DFT results

1. C4 Hf5 N1 (No. 12): r2SCAN+D3(BJ) electronic DOS in a window of about ±0.2 eV centered on the Fermi energy 0.141 states/eV per atom
2. Pd3 V1 (No. 221), lutetium dopant on a vanadium site, 1 out of 8: DFT-HSE06 electronic DOS in a window of about ±0.4 eV centered on the Fermi energy 0.488 states/eV per atom, spin polarization near E_F 41.11 %, total spin moment per cell 11.69 Bohr magnetons, maximum local spin moment 2.019 Bohr magnetons
3. Fe5 Pt1 (No. 2): DFT-PBEsol electronic DOS in a window of about ±0.4 eV centered on the Fermi energy 0.838 states/eV per atom, spin polarization near E_F -22.56 %, maximum local spin moment 2.707 Bohr magnetons
4. Ga3 N1 P1 Sb1 (No. 44): r2SCAN+D3(BJ)-ATM heat of formation -0.11 eV atom⁻¹
5. MgZnTe2 (Pnma), (001) surface, 11.5 Å film: DFT-r2SCAN calculated electronic band gap 2.21 eV
6. Se2 Te6 Ti1 Zr3 (No. 10): DFT (LDA) calculated electronic band gap 0.00 eV
7. Mg1 P4 V6 (No. 187), selenium dopant on a phosphorus site (6-fold site), 1 out of 12: DFT-r2SCAN electronic DOS in a window of about ±0.4 eV centered on the Fermi energy 0.799 states/eV per atom
8. Ag1 Pd2 Sn2 (No. 164): PET-OMat-S (machine-learned potential) heat of formation -0.38 eV atom⁻¹
9. silver(I) selenate (Ag2SeO4) (No. 70): DFT-HSE06 lattice parameter a 6.059 angstrom, b 11.08 angstrom, cell length c 12.79 angstrom, mass density 5.547 g/cm3, avg. NN distance r_NN 1.850 angstrom, shortest nearest-neighbor distance 1.645 angstrom [observed: a = 6.053, b = 10.39, c = 13 Å (diffraction, on the paper's own axes)]
10. Al6 As5 Sb1 (No. 21), neutral interstitial aluminum, 24-atom host supercell: DFT-r2SCAN calculated largest E_g near the Fermi energy 0.390 eV, calculated E_gap (HOMO-LUMO) 0.000 eV
11. As2 Nb1 Si2 Ti1 (No. 99), neutral niobium-on-titanium antisite, 24-atom host supercell: DFT-r2SCAN mean outward NN displacement Δr around the defect 0.017 angstrom, displacement d_max of the most displaced host atom 0.019 angstrom
12. Mo2Sb3 (C2/m), (100) surface, 11.8 Å film: DFT-PBEsol electronic DOS in a window of about ±0.2 eV centered on the Fermi energy 0.545 states/eV per atom
13. Cu3 Ni4(100) (No. 139), 3.7 Å thin film: DFT-HSE06 work function φ 4.16 eV
14. Mn5ZnGa2 (I4/mmm): DFT-r2SCAN (remark: doubtful) volume 14.2 Å^3/atom
15. Al1 Au3 Ca2 Ga4 (No. 115), neutral calcium-site vacancy, relative to the pure elements, supercell of 30 atoms: DFT-r2SCAN formation enthalpy 3.37 eV
16. Ba1 Br2 O6 (No. 15), neutral barium-site vacancy, 36-atom host supercell: DFT-r2SCAN mean outward NN displacement Δr around the defect 0.109 angstrom, displacement d_max of the most displaced host atom 0.353 angstrom
17. As5 In8 N3 (No. 119), sulfur dopant on an arsenic site (site 2 of 2), 1 out of 10: DFT-HSE06 electronic DOS in a window of about ±0.4 eV centered on the Fermi energy 0.075 states/eV per atom
18. 4H-elemental silver(10-11), 4.2 Å thin film: DFT-r2SCAN electronic DOS in a window of about ±0.2 eV centered on the Fermi energy 0.283 states/eV per atom
19. Au1 Sb1 Te1(110) (No. 15), 12.6 Å thin film: HSE12 calculated minimum direct band gap 0.883 eV
20. S2 Se1 Te1 Ti2 (No. 6): r2SCAN+D3(BJ) volume 22.2 Å^3/atom
21. lead disulfide (PbS2) (No. 205), (110) surface plane, 9.7 Å thin film: DFT-r2SCAN E_surf 0.29 J/m^2
22. K2PdS2 (Pbam), (100) surface, 10.2 Å film: DFT-HSE06 calculated electronic band gap 1.19 eV
23. Ba1 Cu1 Pd1 Si1 (No. 160): DFT (LDA) (remark: doubtful: it includes the strain energy of another functional's geometry) heat of formation -0.49 eV atom⁻¹
24. Au2 Mg1 Sc1 Si2 (No. 38): DFT-r2SCAN lattice parameter a 6.904 angstrom, b 4.190 angstrom, cell length c 7.253 angstrom
25. delafossite copper(I) aluminate (No. 166), lead dopant on a copper site, 11.1% Pb doping: DFT-r2SCAN total spin moment per cell 0.930 Bohr magnetons, maximum local spin moment 0.073 Bohr magnetons
26. ordered CdS0.2Te0.8 (No. 8), arsenic dopant on a tellurium site (site 4 of 4), 1 out of 12: mBEEF (remark: doubtful: it includes the strain energy of another functional's geometry) substitution energy E_sub 1.68 eV
27. ordered Mg0.25Zn0.75Pd (No. 123), lead dopant on a magnesium site, 12.5% Pb doping: mBEEF electronic DOS in a window of about ±0.4 eV centered on the Fermi energy 0.235 states/eV per atom
28. scandium sesquitelluride (Sc2Te3) (No. 15), (010) surface plane, 18.3 Å thin film: N12 calculated minimum direct band gap 0.282 eV
29. Al1 Au1 Mo1 Ti1 (No. 47), neutral helium interstitial defect, relative to the pure elements, supercell of 32 atoms: BEEF-vdW (remark: doubtful: it includes the strain energy of another functional's geometry) formation enthalpy 4.64 eV
30. ordered Mo1.5W1.5Si (No. 155): RPA@r2SCAN heat of formation -0.15 eV atom⁻¹
31. ordered ZrS1.75Se0.25, iodine dopant on a sulfur site (site 3 of 3) in a sheet, 1 out of 21: DFT-PBEsol (remark: doubtful) work function φ 5.06 eV
32. Ga2 Sc1 Se6 Y3 (No. 8): MACE-MPA-0 (machine-learned potential) volume 24.6 Å^3/atom